{"compound": "gas-phase dissociative ionization e⁻ + Nb(O)Me2 → Nb(O)Me⁺ + CH3 + 2 e⁻", "method": "PBE0-D3(BJ)//ωB97X-D3(BJ)", "remark": "not checked against measurements", "thermochemical reaction threshold ΔE(0 K) [eV]": 10.24}
{"compound": "AlN(10-10) with one NH2 adsorbed at each top-layer Al site and one H at each top-layer N site", "system": "surface N atom (bonded to 3 Al, and to Al of the adsorbate; 1.7 Å below the adsorbate-free surface's top heavy atom) beside the adsorbed product of the step N-AlMe2* + NH3 → N-AlMe(NH2)* + CH4 (earlier: AlMe3 monomer binds at N-H and loses Me as CH4), adsorption density 1.08 nm⁻²", "method": "HSE06 ΔSCF on r2SCAN+rVV10 geometries", "remark": "its lab check passed, but had no case like this; the product may have lower forms", "N 1s binding energy (referenced to the vacuum level of the adsorbate-free surface, calibrated to one measured line) [eV]": 401.01, "N 1s binding energy shift relative to the substrate peak [eV]": 0.07}
{"compound": "gas-phase dissociative ionization e⁻ + AlH(NEtMe2) → Al(NEtMe2)⁺ + H + 2 e⁻", "method": "CCSD(T)//ωB97X-D3(BJ)", "remark": "not checked against measurements", "thermochemical reaction threshold ΔE(0 K) [eV]": 7.73}
{"compound": "bare Co(0001) surface", "system": "surface Co atom (bonded to 9 Co, and to C and Mo of the adsorbate; level with the adsorbate-free surface's top heavy atom) beside intact adsorbed Mo(CO)6, adsorption density 1.19 nm⁻²", "method": "PBEsol ΔSCF on r2SCAN+rVV10 geometries", "remark": "its lab check passed, but had no case like this; at best metastable, as a reacted form is lower; about the mean of a spin-split line", "Co 2p3/2 binding energy shift relative to the substrate peak [eV]": -0.01}
{"compound": "pyridine adsorbed on bare monoclinic HfO2(-111)", "system": "coverage 0.76 per nm², intact", "method": "r2SCAN+rVV10", "net QTAIM charge of the adsorbate [e]": 0.06, "vacuum-level change caused by the adsorbate [eV]": -1.10}
{"compound": "Cl-adatom-covered hexagonal MoSi2(10-11) (Si-terminated)", "system": "slab area 1.07 × 10⁻¹⁴ cm² per cell", "method": "optB88-vdW//rev-vdW-DF2", "remark": "not checked against measurements; the surface itself rearranges; may be far too high, as forms that rebuild the surface were set aside", "mean reaction energy per adsorbate for forming the adlayer from Cl2(g), at 11.2 nm⁻² [eV]": -1.67, "mean reaction energy per adsorbate for forming the adlayer from Cl2(g), at 12.2 nm⁻² [eV]": -1.62, "mean reaction energy per adsorbate for forming the adlayer from Cl2(g), at 14.1 nm⁻² [eV]": -1.39}
{"compound": "m-zirconia", "system": "substitutional Ti on the Zr site, charge -2, spin 1, about C1 symmetry, nucleus: O with 3 Zr at 2.10 to 2.22 Å and 1 Ti at 2.25 Å, 2.25 Å from the atom with the most spin", "method": "DD-PBE0 on HSE06 geometries", "isotropic hyperfine interaction with the oxygen-17 nucleus [MHz]": 1.43, "electron–nuclear dipolar coupling constant T for ¹⁷O (A∥ = A_iso + 2T) [MHz]": -1.35, "¹⁷O nuclear quadrupole coupling e²Qq/h [MHz]": 0.36, "spin density integrated over the atom's Voronoi cell [electrons]": 0.039}
{"compound": "gaseous Ir(OMe)2⁺", "system": "singlet, cation of: dimethoxoiridium", "method": "ωB97X-D3(BJ)", "q_Hirshfeld(Ir) [e]": 0.46, "Hirshfeld charge on each methoxy ligand [e]": 0.27}
{"compound": "pristine Ru(0001)", "system": "tricarbonyl(1,3-cyclohexadiene)ruthenium adsorbed on a full inhibitor layer of aniline (bound by aniline → C6H6N* + ½ H2; 1.9 per nm²), 1.57 nm² of surface per supercell", "method": "rev-vdW-DF2//r2SCAN+rVV10", "remark": "not checked against measurements", "non-dissociative adsorption energy (negative if bound) [eV]": -0.74}
{"compound": "gas-phase dissociative ionization e⁻ + nPrNH2 → nPr + NH2⁺ + 2 e⁻", "system": "parent molecule: propylamine", "method": "PBE0-D3(BJ)//ωB97X-D3(BJ)", "thermochemical reaction threshold ΔE(0 K) [eV]": 14.59}
{"compound": "aqueous conversion of [Ti(C7H5O2)(OH)3(H2O)2] (distorted octahedral, singlet, ligand bound by 1 carboxyl O) to [Ti(C7H5O2)(OH)3(H2O)] (octahedral, singlet, ligand bound by 2 carboxyl O)", "system": "balanced by liquid water; ligand, in any protonation state: benzoate", "method": "ωB97M-V/SMD//B3LYP-D4 with no outer waters", "remark": "not checked against measurements", "ΔG⦵ at 25 °C [kJ/mol]": -8.1}
{"compound": "non-crystalline Al2O3 with 7.2 surface OH groups per square nanometer", "system": "H2 adsorbed on a full inhibitor layer of trichloro(propyl)silane (bound by Si(nPr)Cl3 + H* → SiC3H7Cl2* + HCl; 2.7 per nm²), 1.11 nm² of surface per supercell", "method": "transition-state theory on HSE06-D3(BJ)//r2SCAN+rVV10", "remark": "r2SCAN+rVV10 missed its lab check on layers' densities and losses; one patch of a glass that a learned potential made; the slab has a lower form", "Ea(molecular desorption, 250 °C) in the Arrhenius rate law [eV]": 0.04, "log10 of the rate coefficient for molecular desorption in s⁻¹ at 150 °C": 12.2, "log10 of the rate coefficient for molecular desorption in s⁻¹ at 250 °C": 12.3, "log10 of the rate coefficient for molecular desorption in s⁻¹ at 350 °C": 12.4, "log10 of the rate coefficient for molecular desorption in s⁻¹ at 450 °C": 12.4}
{"compound": "BCl3/hydroxylated wz-ZnO(0001) with a bridging OH coverage of 5.6 nm⁻²", "system": "adsorbed as the whole molecule, 0.92 per square nanometre", "method": "rev-vdW-DF2//r2SCAN+rVV10", "remark": "not checked against measurements; the slab has an unscreened polarization field; at best metastable, as a reacted form is lower in r2SCAN+rVV10; a bond of the surface opens", "adsorption energy (negative if bound) [eV]": -2.50}
{"compound": "amorphous InGaZnO4", "system": "O atom (bonded to 3 In and 1 Ga; 3.55 Å from the defect) at an O vacancy holding one H (charge +1; as H on metal; the missing O was bonded to 3 In and 1 Ga; nearest metals Ga at 1.9 Å, In at 2.2 Å, In at 2.4 Å, In at 2.6 Å and Ga at 3.6 Å)", "method": "HSE06 on r2SCAN geometries", "remark": "such values missed their lab check; a learned potential made the glass", "C_Q(¹⁷O) [MHz]": -2.15}
{"compound": "reaction Ni(tmeda)Cl2(g) + H2(g) → Ni(s) + tmeda(g) + 2 HCl(g)", "system": "tmeda: tetramethylethylenediamine", "method": "rev-vdW-DF2", "remark": "this method missed its lab check, putting depositions too far uphill", "reaction energy (electronic) [eV]": 0.65, "Gibbs reaction energy at 200 °C, all gases at 1 bar each [eV]": -0.35, "Gibbs reaction energy at 300 °C, all gases at 1 bar each [eV]": -0.53, "Gibbs reaction energy at 400 °C, all gases at 1 bar each [eV]": -0.72}
{"compound": "titanium arsenide", "space_group": "P6_3/mmc", "system": "r²SCAN geometry", "method": "LAK + Boltzmann transport with a constant mean free path", "remark": "the same calculation in r2SCAN missed its lab check", "ordinary Hall coefficient R0 at 295 K in a weak field parallel to a (negative for electron-like carriers) [×10⁻¹⁰ m³/C]": -1.08, "ordinary Hall coefficient R0 in the low-field limit (T = 295 K, H ∥ c, negative for electrons) [×10⁻¹⁰ m³/C]": -3.52, "orientationally averaged weak-field ordinary Hall coefficient at 295 K [×10⁻¹⁰ m³/C]": -1.89}
{"compound": "3C-silicon carbide", "system": "substitutional B on the C site, 3C polytype, charge 0, spin 1/2, about C1 symmetry, nucleus: C with 4 Si at 1.88 to 1.91 Å, 3.04 Å from the atom with the most spin", "method": "hybrid DFT (HSE06)", "carbon-13 contact hyperfine coupling [MHz]": 11.4, "anisotropic ¹³C HFC A_aniso (A∥ = A_iso + 2A_aniso) [MHz]": 5.89, "spin density integrated over the atom's Voronoi cell [electrons]": 0.054, "l = 0 projected spin population in the atom's PAW sphere [electrons]": 0.003, "p-projected spin magnetization within the atom's PAW sphere [electrons]": 0.032}
{"compound": "the gas-phase ion-pair formation e⁻ + dmp → (CH3)2NCH2CHCH2⁺ + H⁻ + e⁻", "system": "parent molecule: 3-dimethylaminopropyl radical", "method": "PBE0-D3(BJ)//ωB97X-D3(BJ)", "remark": "not checked against measurements", "thermochemical reaction threshold ΔE(0 K) [eV]": 8.40}
{"compound": "HCOOH* dissociation to COOH* + H* on Br/Mo(110) with 5.3 Br atoms/nm²", "system": "slab area 1.12 × 10⁻¹⁴ cm² per cell", "method": "harmonic transition-state theory on rev-vdW-DF2", "remark": "this method missed its lab check on clean surfaces' barriers; the layer rearranges into a higher form than its reference, and a lower one may exist; the barrier may be too high, as the path starts above the reactants' lowest state", "log10(kf/s⁻¹) at 200 °C": 10.4, "log10(kf/s⁻¹) at 300 °C": 11.0, "log10(kf/s⁻¹) at 400 °C": 11.4, "base-10 logarithm of the per-site reverse rate constant in s⁻¹ at 300 °C and unit coverages": 4.3}
{"compound": "beta-silicon nitride", "system": "substitutional O on the N site, 3-fold Si-coordinated N site, mean distance 1.73 Å, total magnetic moment 1 μB for q = 0 and 0 μB for q = -1", "method": "DFT (r2SCAN)", "remark": "one charge is never the lowest (negative U); such energies were too low in their lab check", "vertical emission energy for radiative electron capture at charge state 0 [eV]": 0.56, "E_abs for electron photoemission to the conduction band from q = -1 (vertical) [eV]": 3.00, "Eem^vert (h⁺ capture, initial q = -1) [eV]": 1.99, "vertical photoionisation energy for hole release from charge state 0 [eV]": 4.43}
{"compound": "gaseous CuC11H23N2O in the saturated vapor over solid Cu2(C11H23N2O)2 (C11H23N2O has SMILES CC(C)N=C([N-]C(C)C)OC(C)(C)C)", "system": "molecular crystal, space group Pbca, 4 formula units per primitive cell", "method": "r2SCAN-D4//rev-vdW-DF2", "remark": "the same calculation in rev-vdW-DF2 missed its lab check on differences between like compounds; melting and decomposition are ignored; this method overstates metal-organics' vapor pressures, on average over tenfold", "mole fraction at the temperature giving a vapor pressure of 1 Torr": 1.5e-23}
{"compound": "silicon", "system": "In–C defect pair (In_Si–C_i), charge -1, atom: Si with 1 C at 1.78 Å, 3 Si at 2.32 to 2.46 Å and 1 In at 2.71 Å, 1.8 Å from the defect", "method": "PBEsol ΔSCF on r2SCAN geometries", "remark": "such values missed their lab check; one k-point can split like atoms by about 0.3 eV; the frozen core may make Si's shifts 10 to 20% too large", "ΔBE(Si 2p) vs. defect-free bulk [eV]": -0.23}
{"compound": "CH3CCH(a) → CH3CC(a) + H(a) on RhAl(110)-Al/Rh", "method": "RPBE//rev-vdW-DF2", "remark": "not checked against measurements", "reaction energy with each species adsorbed separately [eV]": 0.51}
{"compound": "the reaction CH2N* → HCN* + H* on Al/Ir-terminated IrAl(110)", "method": "r2SCAN+rVV10//rev-vdW-DF2", "remark": "the same calculation in rev-vdW-DF2 missed its lab check", "activation energy from the adsorbed reactant [eV]": 1.21}
{"compound": "homogeneous gas reaction Nb(CH3)3Cl2 + SiH3 → Nb(CH3)3Cl + SiH3Cl (abstraction route)", "method": "r2SCAN-D4//ωB97X-D3(BJ)", "remark": "the same calculation in ωB97M-V missed its lab check on transition metals' reaction enthalpies", "ΔHr(T = 298 K) [kJ/mol]": -52.4}
{"compound": "gas-phase reaction PH2(OiPr) → PH + iPrOH", "method": "PBE0-D3(BJ)", "remark": "not checked against measurements", "298 K reaction enthalpy [kJ/mol]": 212.6, "reaction entropy ΔSr (298 K, 1 bar) [J/(mol K)]": 154}
{"compound": "the aqueous equilibrium [La(H2O)9]³⁺ + HPO4²⁻ ⇌ [La(HPO4)(H2O)8]⁺ + H2O", "system": "ligand, in any protonation state: phosphate", "method": "ωB97M-V/SMD//B3LYP-D4 with no outer waters", "remark": "this method missed its lab check; the method's mean absolute error on like measurements is 8.1 log units", "log10 K_assoc at T = 25 °C": 11.1, "standard Gibbs free energy of reaction at 25 °C [kJ/mol]": -63.2}
{"compound": "the gas-phase dissociative ionization e⁻ + HfF(NH2) → Hf(NH2)⁺ + F + 2 e⁻", "method": "ωB97M-V//ωB97X-D3(BJ)", "remark": "not checked against measurements; the spin-orbit correction may lower a closed shell slightly too much; spin-contaminated", "thermochemical reaction threshold ΔE(0 K) [eV]": 13.09}
{"compound": "La3Al11", "space_group": "Immm", "system": "axes a < b < c", "method": "DFT (r2SCAN)", "a [Å]": 4.437, "cell parameter along the b axis [Å]": 10.075, "unit-cell parameter c [Å]": 13.159, "measured": "a = 4.431 Å (diffraction, on the paper's own axes)"}
{"compound": "MeCpH adsorbed on Rh(211)", "system": "MeCpH: 1-methylcyclopentadiene", "method": "r2SCAN+rVV10//rev-vdW-DF2", "remark": "the same calculation in rev-vdW-DF2 missed its lab check; the slab's lower magnetic state isn't used", "adsorption energy E_ads (negative = bound) [eV]": -3.26, "ΔE_form (ref. CH4(g) and H2(g)) [eV]": 4.05}
{"compound": "hydroxylated α-cristobalite SiO2(101) (single silanols, 4.9 OH/nm²)", "system": "C atom (in C3H9Si; bonded to 3 H and Si; one of 3 alike) of the adsorbed product of the step O-H* + SiMe3Cl → O-SiMe3* + HCl, adsorption density 0.61 nm⁻²", "method": "HSE06 ΔSCF on r2SCAN+rVV10 geometries", "remark": "not checked against measurements; the product may have lower forms", "ΔEB(C 1s) relative to C bound to one Si and 3 H in gaseous (CH3)3SiCl [eV]": -0.55}
{"compound": "gas-phase dissociative electron attachment e⁻ + AlMeI → AlI⁻ + CH3", "method": "r2SCAN-D4//ωB97X-D3(BJ)", "remark": "not checked against measurements", "thermochemical reaction threshold ΔE(0 K) [eV]": 1.01}